Simulation summary

PtAg₃ (space group Pnnm)
functional: PET-OMat-S (machine-learned potential)
remark: without LO-TO splitting
highest-frequency Γ mode without LO–TO splitting: 178 cm⁻¹

zincblende cadmium sulfide (space group F-43m)
functional: MACE-MPA-0 (machine-learned potential)
remark: without LO-TO splitting
highest-frequency Γ mode without LO–TO splitting: 207 cm⁻¹
experiment: CdS (F-43m): highest zone-centre phonon = 246 cm⁻¹ (film, 4.1 nm, 100 K, in situ resonant Raman)

Ca2LuTaO6 (space group P4/mmm)
functional: PBE
remark: without LO-TO splitting
highest-frequency Γ mode without LO–TO splitting: 820 cm⁻¹

zinc-blende AlAs (space group F-43m)
functional: PBE
remark: without LO-TO splitting
highest-frequency Γ mode without LO–TO splitting: 346 cm⁻¹
experiment: highest zone-centre phonon = 363 cm⁻¹ (zinc blende, Raman)

ordered Cd₀.₅Hg₀.₅S (space group Pmn2₁)
functional: MACE-MPA-0+D3(BJ) (machine-learned potential)
remark: without LO-TO splitting
highest-frequency Γ mode without LO–TO splitting: 274 cm⁻¹

ordered CdSe₀.₂Te₀.₈ (space group Imm2)
functional: Stillinger-Weber (force field)
remark: without LO-TO splitting
highest-frequency Γ mode without LO–TO splitting: 233 cm⁻¹

ordered Cd₀.₅Zn₀.₅O (space group R3m)
functional: PBEsol
remark: without LO-TO splitting
highest-frequency Γ mode without LO–TO splitting: 540 cm⁻¹

TeSe (space group P4/mmm), -0.75% uniaxial strain along [110]
functional: PBEsol
remark: without LO-TO splitting
highest-frequency Γ mode without LO–TO splitting: 152 cm⁻¹

cubic GeTiO₃
functional: PBE
remark: without LO-TO splitting
highest-frequency Γ mode without LO–TO splitting: 545 cm⁻¹

BaAl₂HfO₆ (space group Imm2)
functional: MACE-MPA-0 (machine-learned potential)
remark: without LO-TO splitting
highest-frequency Γ mode without LO–TO splitting: 746 cm⁻¹

NaLiSe (space group P4/nmm)
functional: LDA
remark: without LO-TO splitting
highest-frequency Γ mode without LO–TO splitting: 396 cm⁻¹

Al3NP2 (space group P3m1), +3% biaxial strain in the (0001) plane
functional: PBE
remark: without LO-TO splitting
highest-frequency Γ mode without LO–TO splitting: 656 cm⁻¹

RbGeBrI₂ (space group Cm), +3.6% uniaxial strain along [001], other dimensions held
functional: PBEsol
remark: without LO-TO splitting
highest-frequency Γ mode without LO–TO splitting: 174 cm⁻¹

Hf₂PtNiGe₂ (space group P-4m2), +2% biaxial strain in the (001) plane
functional: PBE
remark: without LO-TO splitting
highest-frequency Γ mode without LO–TO splitting: 221 cm⁻¹

Li₂TiSiO₅ (lithium titanium silicate) (space group P4/nmm), +0.75% biaxial strain in the (001) plane
functional: PBEsol
remark: without LO-TO splitting
highest-frequency Γ mode without LO–TO splitting: 976 cm⁻¹

BaCaSn₂O₆ (space group Amm2)
functional: rigid-ion Morse (force field)
remark: without LO-TO splitting
highest-frequency Γ mode without LO–TO splitting: 787 cm⁻¹

NaLiCu₂Se₂ (space group Immm)
functional: PBEsol
remark: without LO-TO splitting
highest-frequency Γ mode without LO–TO splitting: 335 cm⁻¹

alpha-beryllium chloride (space group Ibam)
functional: PBE+D3
remark: without LO-TO splitting
highest-frequency Γ mode without LO–TO splitting: 678 cm⁻¹

3R-tungsten diselenide (space group R3m)
functional: rVV10
remark: without LO-TO splitting
highest-frequency Γ mode without LO–TO splitting: 287 cm⁻¹
experiment: WSe2 (P63/mmc): highest zone-centre phonon = 310 cm⁻¹ (resonant Raman scattering)

Ge₃Se₂Te (space group Immm)
functional: PET-OMAD-S (machine-learned potential)
remark: without LO-TO splitting
highest-frequency Γ mode without LO–TO splitting: 149 cm⁻¹

PbSiGe2 (space group R3m)
functional: PET-MAD-S 1.6 (machine-learned potential)
remark: without LO-TO splitting
highest-frequency Γ mode without LO–TO splitting: 371 cm⁻¹

ZnSnSb2 (space group I-42d)
functional: r2SCAN
remark: without LO-TO splitting
highest-frequency Γ mode without LO–TO splitting: 200 cm⁻¹

Nb₂CN (space group R-3m), -0.8% uniaxial strain along [0001]
functional: PET-MAD-S 1.6 (machine-learned potential)
remark: without LO-TO splitting
highest-frequency Γ mode without LO–TO splitting: 617 cm⁻¹

B2 TaMo
functional: PET-OMat-S (machine-learned potential)
remark: without LO-TO splitting
highest-frequency Γ mode without LO–TO splitting: 221 cm⁻¹

Zr₃Nb₃C₄ (space group P3m1)
functional: PET-OMAD-S (machine-learned potential)
remark: without LO-TO splitting
highest-frequency Γ mode without LO–TO splitting: 623 cm⁻¹

Li₃PbGaTe₄ (space group P-43m)
functional: PW91
remark: without LO-TO splitting
highest-frequency Γ mode without LO–TO splitting: 310 cm⁻¹

Sr3Hf3Al16 (space group C2/m)
functional: PET-OMAD-S (machine-learned potential)
remark: without LO-TO splitting
highest-frequency Γ mode without LO–TO splitting: 394 cm⁻¹

orthorhombic silicon disulfide (space group Ibam)
functional: PBE+D3(BJ)
remark: without LO-TO splitting
highest-frequency Γ mode without LO–TO splitting: 612 cm⁻¹
experiment: highest zone-centre phonon = 630 cm⁻¹ (bulk chain structure of edge-sharing tetrahedra, Raman)

zincblende zinc oxide
functional: WC
remark: without LO-TO splitting
highest-frequency Γ mode without LO–TO splitting: 386 cm⁻¹
experiment: ZnO (P63mc): highest zone-centre phonon = 551.7 cm⁻¹ (single crystal, 10 K, inelastic neutron scattering)

Hf₂CuAl (space group P3m1)
functional: SevenNet-0 (machine-learned potential)
remark: without LO-TO splitting
highest-frequency Γ mode without LO–TO splitting: 270 cm⁻¹

Ni2GaAl (space group Fm-3m)
functional: PET-OMat-S (machine-learned potential)
remark: without LO-TO splitting
highest-frequency Γ mode without LO–TO splitting: 296 cm⁻¹

CdHgSSe (space group R3m)
functional: Stillinger-Weber (force field)
remark: without LO-TO splitting
highest-frequency Γ mode without LO–TO splitting: 357 cm⁻¹